DFT results

Lu2O3 (P-3m1) by DFT-PBE => mean atomic volume 12.5 Å3/atom [measured: Lu2O3 (I213): volume 13.94 Å³/atom (diffraction)]